First-principles data

With GFN1-xTB (tight binding), we obtain for GaP in P63/mmc (remark: doubtful: it relaxed to a cell whose proportions differ from the given one's by over 8%) a volume of 30.8 Å³ per atom. As measured, GaP (F-43m) has a volume of 20.24 Å³/atom (diffraction).